Crystal & Space group & System & Theory & Remark & Result & expt. \\
\hline
GaKTe$_{2}$ & I$\bar{4}$2d & - & PET-OMat-S+D3(BJ) (machine-learned potential) & - & atomic volume 34.9 Å³ per atom & - \\
WLu$_{6}$S$_{12}$ & R$\bar{3}$ & - & SevenNet-0 (machine-learned potential) & - & lowest Γ-point phonon frequency excluding acoustic modes (imaginary reported as negative) 53.84 cm^-1 & - \\
Ga$_{5}$InN$_{6}$ & P3m1 & - & DFT-PBEsol & without LO-TO splitting & highest-frequency Γ mode without LO–TO splitting 717 cm^-1 & - \\
InAl2NP2 & Cm & - & DFT (LDA) & - & atomic volume 17.5 Å³ per atom & - \\
ZrSrN$_{2}$ & R$\bar{3}$m & - & DFT-r2SCAN & - & atomic volume 14.6 Å³ per atom & - \\
GePSe & P$\bar{1}$ & - & r2SCAN+D3(BJ) & - & ω$_{max}$(Γ) of the simulation cell 425.1 cm^-1 & - \\
ordered Zr$_{0.5}$Ti$_{0.5}$ & P4/mmm & - & PBEsol+SOC & - & DOS within ~0.4 eV of E$_{F}$ 1.578 states/eV per atom & - \\
Ni$_{4}$La$_{2}$AsPN$_{2}$ & Amm2 & - & DFT-PBEsol & - & DOS within ~0.4 eV of E$_{F}$ 0.671 states/eV per atom; isotropic shear modulus μ (Hill approximation) 86.81 GPa; E$_{VRH}$ 221.2 GPa; ω$_{max}$(Γ) of the simulation cell 542.9 cm^-1; formation energy referenced to the Cmcm phases of LaNi$_{2}$AsN and LaNi$_{2}$PN -0.349 meV atom⁻¹; VRH Poisson's ratio 0.274 & - \\
scheelite-type calcium molybdate & - & +1% (110) biaxial strain & DD-RSH-CAM & - & calculated E$_{gap}$ 6.47 eV & unstrained CaMoO4 (I41/a): band gap 4.76 eV (single crystal, optical absorption edge) \\
Zn$_{3}$Cd$_{2}$BeTe$_{6}$ & P3m1 & - & DFT-PBEsol & - & atomic volume 28.9 Å³ per atom & - \\
ordered In$_{0.5}$Al$_{0.5}$N & R3m & +0.8% (10$\bar{1}$0) biaxial strain & PBEsol+D3 & - & atomic volume 13.0 Å³ per atom & - \\
PdIrBaO$_{6}$ & P312 & -2.4% biaxial (0001) strain at constant perpendicular cell length & DFT-HSE06 & - & total magnetic moment per atom 0.33 μB/atom & - \\